DFT results

MoSeTe (P3m1) | PET-OMat-S (machine-learned potential) (remark: doubtful: it includes the strain energy of another functional's geometry) | E_f: -0.26 eV atom⁻¹
MnB (No. 63) | DFT-PBE | total magnetic moment per atom: 0.87 Bohr magnetons per atom; vs experimental value: saturation moment per atom 0.77 μB (10 K, vibrating-sample magnetometry)
HgPbSTe (R3m) | DFT (r2SCAN) | density: 7.227 g/cm3 | average nearest-neighbour interatomic distance: 2.744 angstrom | lattice parameter a: 4.853 angstrom | cell length c: 19.18 angstrom | mean Pb-site bond distance (CN = 4): 2.873 angstrom
ordered MnP0.5As0.5 (No. 26), (001) in-plane biaxial strain of +1.5%, no out-of-plane cell relaxation | DFT-PBE | average nearest-neighbour interatomic distance: 2.315 angstrom | minimum first-shell distance around As: 2.368 angstrom | longest As–X distance (X = first-shell neighbor): 2.482 angstrom
Cd2BiTaO6 (No. 148), under biaxial strain of -1% in the (0001) plane | LAK | calculated smallest direct gap: 2.625 eV
WMoO6 (P4mm), +0.8% uniaxial strain along [100] | DFT-PBE | mean atomic volume: 14.5 Å³ per atom
inverse Heusler Mn2CoAl | PBE0 (remark: doubtful) | total magnetic moment per atom: 0.50 Bohr magnetons per atom; vs experimental value: saturation moment per atom 0.5 μB (polycrystal, 5 K, SQUID magnetometry)
hexagonal Na3P (P63/mmc) | hybrid DFT (HSE06) | calculated band gap: 1.11 eV
ordered Ge0.25Si0.75 (No. 5) | GFN1-xTB (tight binding) | mean atomic volume: 20.7 Å³ per atom
MnFePt3Ni3 (No. 115), under biaxial strain of -1.5% in the (001) plane | DFT-PBE | total magnetic moment per atom: 1.24 Bohr magnetons per atom
MgNbOs2C4 (No. 99) | DFT (LDA) | density of states within about 0.2 eV of the Fermi energy: 0.311 states/eV per atom
TiN, in the TiC lattice | DFT-PBEsol | average nearest-neighbour interatomic distance: 2.146 angstrom | mean N-site bond distance (CN = 6): 2.146 angstrom
MnCoC2O6 (R-3) | DFT-PBEsol | shear modulus (VRH average): 48.41 GPa | polycrystalline Young's modulus (Hill): 127.4 GPa | C11: 222.2 GPa | C12: 107.0 GPa | C13: 73.59 GPa | C33: 134.6 GPa
Mg3Zn5O8 (Imm2) | DFT-PBE | m_h* (harmonic average over directions): 0.944 m0
Ge3N4 (No. 220) | DFT (LDA) | E_f: -0.42 eV atom⁻¹; vs experimental value: Ge3N4 (phase not stated): formation enthalpy -15.1 kcal/mol (298 K)
paraelectric LiNbO3 (R-3c) | WC | mean atomic volume: 10.7 Å³ per atom; vs experimental value: volume 10.29 Å³/atom (diffraction)